{"formula": "C6I2N4S2", "sg": "P2_1/c, #14", "case": "at 6 GPa", "xc": "TASK", "calculated E_g^dir [eV]": 0.614}
{"formula": "In2GaTeSe2", "sg": "Cm", "xc": "HSE06+D3", "calculated E_g^dir [eV]": 1.221}
{"formula": "PbSrTeO6", "sg": "P312, #149", "xc": "GW (G₀W₀@LDA)", "calculated E_g^dir [eV]": 3.680}
{"formula": "Ta2O5", "sg": "Pbam", "xc": "mBJ", "calculated E_g^dir [eV]": 4.293, "experimental value": "Ta2O5 (Amm2): band gap = 4.0 eV (powder, diffuse reflectance)"}
{"formula": "ScGe2SbTe5", "sg": "P3m1, #156", "case": "at 2 GPa", "xc": "GW (G₀W₀@HSE06)", "remark": "doubtful", "calculated E_g^dir [eV]": 0.491}
{"formula": "Ag2ZnSiSeTe3", "sg": "Cm", "xc": "HSE06 hybrid DFT", "calculated E_g^dir [eV]": 0.976}
{"formula": "OI-hafnium(IV) oxide", "case": "+4.5% shear strain between [001] and [010]", "xc": "M11", "calculated E_g^dir [eV]": 11.96, "experimental value": "unstrained HfO2 (phase not stated): smallest direct gap = 5.9 eV"}
{"formula": "Al5InPAs5", "sg": "Pmm2, #25", "xc": "r2SCAN+rVV10", "calculated E_g^dir [eV]": 1.666}
{"formula": "ruthenium tetraoxide", "sg": "I-42m, #121", "xc": "sX-LDA", "calculated E_g^dir [eV]": 3.507}
{"formula": "GeTi3O8", "sg": "P2/m, #10", "xc": "DFT (PBEsol)", "calculated E_g^dir [eV]": 1.573}
{"formula": "OsAsSe", "sg": "P2_1/c, #14", "xc": "DFT (PBEsol)", "calculated E_g^dir [eV]": 1.309}
{"formula": "Sn2PtPdS6", "sg": "Cm, #8", "xc": "SCAN0", "calculated E_g^dir [eV]": 3.123}
{"formula": "chalcopyrite-type CuPN2", "case": "-1.6% uniaxial strain along [001]", "xc": "DFT (PBEsol)", "calculated E_g^dir [eV]": 1.980}
{"formula": "C16H4Br4N4", "sg": "P-1", "case": "+3.6% biaxial strain in the (100) plane, other dimensions held", "xc": "DFT-LDA", "calculated E_g^dir [eV]": 1.657}
{"formula": "cadmium silicon diphosphide", "sg": "I-42d, #122", "case": "-0.8% uniaxial strain along [110]", "xc": "HSE06 hybrid DFT", "calculated E_g^dir [eV]": 2.051, "directional harmonic mean hole mass ⟨1/m_h*⟩⁻¹ [mₑ]": 0.304, "energy difference ΔE with respect to the unstrained lattice [meV/atom]": 0.471, "uniaxial stress (tension positive) [GPa]": -0.891, "experimental value": "unstrained CdSiP2 (chalcopyrite, I-42d): smallest direct gap = 2.75 eV (300 K, A, B, C transitions unresolved, electroreflectance), hole mass = 0.7 m_e"}
{"formula": "SrSbVO5", "sg": "P-1, #2", "case": "-3% biaxial strain in the (100) plane, other dimensions held", "xc": "r2SCAN meta-GGA", "calculated E_g^dir [eV]": 2.305}
{"formula": "LuSr2AsO6", "sg": "C2/m, #12", "case": "on the lattice of Sr2LuSbO6", "xc": "HLE16", "calculated E_g^dir [eV]": 2.901}
{"formula": "HfRb4S4", "sg": "I-42m, #121", "xc": "HSE06 hybrid DFT", "calculated E_g^dir [eV]": 3.409}
{"formula": "AuCuCs2Cl6", "sg": "I4/mmm, #139", "xc": "WC", "calculated E_g^dir [eV]": 0.426}
{"formula": "cesium trifluorostannate", "sg": "R3c, #161", "case": "on the lattice of CsPbF3", "xc": "HSE06@PBE", "calculated E_g^dir [eV]": 4.370}
{"formula": "Fe2Ba2NaN3", "sg": "C2/c, #15", "xc": "r2SCAN meta-GGA", "calculated E_g^dir [eV]": 0.874}
{"formula": "C2H6O6", "sg": "P2_1/c, #14", "xc": "MS1", "calculated E_g^dir [eV]": 4.319}
{"formula": "C10H9NO2", "sg": "P2_1, #4", "xc": "PBEsol+D3(BJ)", "calculated E_g^dir [eV]": 2.888}
{"formula": "Al2GeSe", "sg": "I-42d, #122", "case": "-0.8% biaxial strain in the (001) plane", "xc": "MS1", "calculated E_g^dir [eV]": 1.829}